Calculated properties

Formula, Space group, Case, Theory, Remark, Result, measured
(110) cadmium telluride surface, -, t_film = 9.3 Å, LAK, -, electron affinity χ 3.73 eV, CdTe (F-43m): electron affinity = 4.28 eV
Ge4SnSiN8, Pm, -, DFT (PBE), -, electron effective mass 0.24 m_e, -
zinc-blende CdSe, F-43m, "(110) surface, 10.8 Å film", PET-OMAD-S (machine-learned potential), -, surface formation energy 0.34 J m-2, -
TaMoS2Se2, P3m1, "neutral point defect v_S (next to 3 Ta), 24-atom supercell", vdW-DF-cx, doubtful, D(E) averaged from about 0.4 eV below to about 0.4 eV above E_F 0.332 states/eV per atom, -
Zn3S2Se, Cm, "neutral point defect Zn_i, +1.2% equibiaxial strain in (11-20) ∥ cubic {110}, supercell size: 24 atoms, pure elemental reservoirs", DFT (PBE), -, E_f 2.94 eV, -
TaNb3P4, C2, "O substituting for P (site 3 of 3), 1 in 16", DFT (r2SCAN), -, a-axis length 4.686 angstrom; unit-cell parameter b 11.37 angstrom; lattice constant c 4.685 angstrom; mean dopant–neighbour distance over the 6 closest atoms 2.454 angstrom; per-atom volume change ΔV/V_0 -1.761 %, -
ZrTi3VN5, I4mm, "(110) surface, 4.3 Å film", DFT (PBE), -, magnetization M 0.06 μ_B/atom, -
BeZn2S3, P3m1, "point defect In_Zn (site 2 of 2), x_In = 25%", DFT (r2SCAN), -, a-axis length 3.701 angstrom; lattice constant c 9.630 angstrom; mean dopant–neighbour distance over the 4 closest atoms 2.659 angstrom; per-atom volume change ΔV/V_0 6.667 %, -
LiSbO2, P4mm, -, DFT (LDA), -, theoretical VBM–CBM gap 1.35 eV, -
(11-20) Sr2OS surface, R-3m, t_film = 7.9 Å, DFT (PBEsol), -, electron affinity χ 2.00 eV, -
hafnium carbide, Immm, -, DFT (PBEsol), -, D(E) averaged from about 0.4 eV below to about 0.4 eV above E_F 0.148 states/eV per atom; direction-averaged Drude plasma frequency 3.542 eV; ⟨ρλ⟩ (orientational average) 27.16 10⁻¹⁶ Ω m², -
MgZn5S3Te3, P31m, -, PET-OMAD-S (machine-learned potential), -, formation enthalpy -0.59 eV per atom, -
Ti4Co7Ge6, Im-3m, -, DFT (r2SCAN), -, D(E) averaged from about 0.4 eV below to about 0.4 eV above E_F 0.540 states/eV per atom, -
MgNiO2, R-3m, -, DFT (PBEsol), -, magnetization M 0.50 μ_B/atom, -
Tl3NSeS2, Cm, -, PET-MAD-S 1.6 (machine-learned potential), doubtful: it relaxed to a cell whose proportions differ from the given one's by over 8%, formation enthalpy 0.02 eV per atom, -
Ga3AlP3As, Cm, -, DFT (PBE), -, V/N 21.5 A^3/atom, -
(110) NiAg surface, Pm-3m, t_film = 12.7 Å, DFT (PBE), -, magnetization M 0.19 μ_B/atom, -
(001) ReSTe surface, F-43m, t_film = 15.0 Å, DFT (PBE), doubtful: it includes the strain energy of another functional's geometry, surface formation energy 0.47 J m-2, -
(110) Heusler Ni2MnSn surface, -, t_film = 6.3 Å, CHGNet 0.3.0 (machine-learned potential), -, surface formation energy 0.79 J m-2, -
(100) Sr2ZrTiO6 surface, I4/m, t_film = 5.6 Å, DFT (PBE), doubtful: it includes the strain energy of another functional's geometry, surface formation energy 0.90 J m-2, -
TiRuO4, Cmmm, -, DFT (PBEsol), -, magnetization M 0.17 μ_B/atom, -
GaVGe2, P3m1, -, PET-OMat-S (machine-learned potential), -, C44 9.93 GPa, -
zinc-blende CuCl, F-43m, "(110) surface, 11.2 Å film", hybrid DFT (HSE06), -, electron affinity χ 3.51 eV, -
(110) thortveitite-type magnesium pyroarsenate surface, -, t_film = 10.2 Å, DFT (r2SCAN), -, mean NN distance 1.749 angstrom; film thickness measured between the outermost atomic centers 9.465 angstrom; min. internuclear distance 1.675 angstrom, -
(100) Ga2AlSb3 surface, I-4m2, t_film = 8.8 Å, DFT (PBE), -, electron affinity χ 4.03 eV, -
ReWS4, -, two-dimensional crystal, PET-OMAD-S (machine-learned potential), -, maximum zone-centre phonon frequency ω_max of the modelled cell 392.8 cm^-1, -
CoCu, P-6m2, "(11-20) surface, 8.6 Å film", DFT (PBEsol), -, E_vac − E_F 4.55 eV, -
ZrTi3Si8, Cm, -, DFT (PBE), -, D(E) averaged from about 0.4 eV below to about 0.4 eV above E_F 0.281 states/eV per atom, -
K6SO5, P31m, -, DFT (LDA), -, formation enthalpy -1.42 eV per atom, -
tantalum pentoxide, Cm, -, PBE+rVV10L, doubtful: it includes the strain energy of another functional's geometry, formation enthalpy -2.84 eV per atom, Ta2O5 (phase not stated): formation enthalpy = -2090 kJ/mol (298 K)
Ta2HfNbCo6Ga2, P3m1, -, DFT (PBE), -, ρ 11.49 g/cm³; mean NN distance 2.518 angstrom; a-axis length 4.939 angstrom; lattice constant c 7.708 angstrom; mean interatomic distance between niobium and its 16 nearest neighbouring atoms 2.874 angstrom; mean interatomic distance between hafnium and its 16 nearest neighbouring atoms 2.894 angstrom, -
berndtite (tin disulfide), P-3m1, "two-dimensional crystal, N = 3 layers", PBE+D3(BJ), -, cleavage energy E_cl 0.33 J m-2, -